Mg2PdZn [#123], uniaxial [110] strain of -1% by PET-OMat-S (machine-learned potential) -> lowest zone-center optical phonon frequency (negative if imaginary) 98.54 cm⁻¹
clinoenstatite-type magnesium metagermanate by DFT-LDA -> hole conductivity effective mass (directional harmonic mean) 1.918 m₀
InGa2AlO6 [#146], under biaxial strain of -3% in the (0001) plane by DFT (PBEsol) -> (0001) out-of-plane strain 2.403 %
TaMo3S5Te3 [#6], uniaxially strained by +2.4% along [100], zero transverse strain by PBE+D3(BJ) -> electronic DOS in a window of about ±0.4 eV centered on the Fermi energy 0.303 states/eV per atom, strain-induced change in total energy 5.310 meV per atom, σ (uniaxial, tension positive) 3.690 GPa
Y166 [#191], uniaxial [0001] strain of +1.2% by DFT (PBE) -> electronic DOS in a window of about ±0.4 eV centered on the Fermi energy 0.595 states/eV per atom, spin polarization ratio near the Fermi energy -17.93 %, largest local magnetic moment (spin contribution) 2.387 μ_B, strain-induced change in total energy 1.590 meV per atom, σ (uniaxial, tension positive) 2.456 GPa [experiment: unstrained YMn6Sn6 (P6/mmm): ordered moment = 2.15 μB (for Mn, roughly, at 2 K, by neutron diffraction)]
CaZn2CdO4 [Pm] by SevenNet-0 (machine-learned potential) -> heat of formation -1.70 eV atom⁻¹
Ru2GeSi [#123], under biaxial strain of -1% in the (110) plane by DFT (PBEsol) (remark: doubtful) -> average vF 7.794 10⁵ m/s
iron platinum [#221] by EAM (force field) (remark: not the ground state) -> bulk modulus B 246 GPa [experiment: FePt (P4/mmm): bulk modulus = 208.1 GPa (293 K, electromagnetic acoustic resonance)]
Sn3SiO8 [#148], uniaxial [11-20] strain of +3% by DFT-LDA -> effective mass of electrons 0.17 m₀
Sn2SeTe, sheet, +1% biaxial strain in its plane by r2SCAN meta-GGA -> strain-induced change in total energy 2.070 meV per atom, average in-plane stress (tensile positive) 0.679 N/m
SnGe [#51], uniaxial [100] strain of -0.8% by DFT (PBEsol) -> strain-induced change in total energy 0.508 meV per atom, σ (uniaxial, tension positive) -0.516 GPa
cubic silicon nitride, under biaxial strain of -0.5% in the (001) plane by CHGNet 0.3.0 (machine-learned potential) -> atomic volume 8.4 A^3/atom [experiment: unstrained Si3N4 (P63/m): volume = 10.39 Å³/atom (150 K, diffraction)]
ilmenite-type calcium tin oxide, at p = 9 GPa by DFT (PBEsol) (remark: doubtful) -> hole conductivity effective mass (directional harmonic mean) 1.937 m₀
Ga4Te3S [P3m1] by PET-OMat-S+D3(BJ) (machine-learned potential) -> GH 16.29 GPa, VRH-averaged elastic modulus E 40.17 GPa, elastic stiffness coefficient c11 74.85 GPa, elastic stiffness coefficient c12 20.47 GPa, elastic stiffness coefficient c13 7.77 GPa, elastic stiffness coefficient c33 30.13 GPa
Sc4CN3 [#221] by PET-OMat-S (machine-learned potential) -> GH 113.1 GPa, VRH-averaged elastic modulus E 280.5 GPa, elastic stiffness coefficient c11 324.6 GPa, elastic stiffness coefficient c12 107.5 GPa, elastic stiffness coefficient c44 116.2 GPa, isotropic Poisson ratio (VRH) 0.240
HfTiSe2Te2 [#156] by rVV10 -> electronic DOS in a window of about ±0.2 eV centered on the Fermi energy 0.358 states/eV per atom
tin(IV) selenide [#164], same cell size and shape as SnS2 by PBE+D3(BJ) (remark: doubtful: the gap is so narrow that the bands may be crossed or inverted) -> calculated Eg 0.11 eV [experiment: unstrained SnSe2 (P-3m1): band gap = 1.0 eV]
PtNi5 [#47] by PET-OMat-S (machine-learned potential) -> heat of formation -0.02 eV atom⁻¹
Ga8Se5S3 [#156] by SevenNet-0+D3(BJ) (machine-learned potential) (remark: without LO-TO splitting) -> highest optical phonon frequency at Γ 307 cm⁻¹
MgCdIn4S8 [#216] by PET-OMAD-S (machine-learned potential) -> lowest zone-center optical phonon frequency (negative if imaginary) 51.29 cm⁻¹
RbC8 [P6/mmm], -1% biaxial strain in the (0001) plane by DFT (PBEsol) (remark: doubtful) -> strain-induced change in total energy 5.654 meV per atom
In2AlAs3 [I-4m2] by DFT-LDA (remark: doubtful: the gap is so narrow that the bands may be crossed or inverted) -> calculated lowest direct bandgap 0.130 eV
TiTaNbC3 [I4mm], +1% uniaxial strain along [110], other dimensions held by r2SCAN meta-GGA -> electronic DOS in a window of about ±0.2 eV centered on the Fermi energy 0.318 states/eV per atom, strain-induced change in total energy 2.130 meV per atom, σ (uniaxial, tension positive) 6.409 GPa
LiNbO3-type zinc metagermanate by r2SCAN+D3(BJ) -> effective mass of electrons 0.25 m₀
SnSi3Ge4 [#156] by GFN1-xTB (tight binding) -> atomic volume 24.2 A^3/atom
lead hafnate [#99], same cell size and shape as PbTiO3 by HSE06 hybrid DFT -> calculated Eg 3.08 eV [experiment: unstrained PbHfO3 (perovskite, Pbam): band gap = 3.4 eV (optical measurement)]
Nb4BCTe2 [#164] by DFT (PBEsol) -> atomic volume 16.1 A^3/atom
MgCu4Sn [#216], at p = 16 GPa by DFT-LDA (remark: doubtful) -> electronic DOS in a window of about ±0.2 eV centered on the Fermi energy 0.138 states/eV per atom
BaAuInAs2 [#156], uniaxially strained by +3% along [0001], zero transverse strain by rev-vdW-DF2 -> calculated Eg 0.00 eV
Zn4Se3Te [#156] by mBJ -> effective mass of electrons 0.19 m₀
bcc Fe [Im-3m] by AM05 -> bulk modulus B 205 GPa [experiment: bulk modulus = 170 GPa (α)]
Ge5Si11 [Pm], -1% biaxial strain in the (001) plane by GFN1-xTB (tight binding) (remark: doubtful: the gap is so narrow that the bands may be inverted) -> effective mass of electrons 0.31 m₀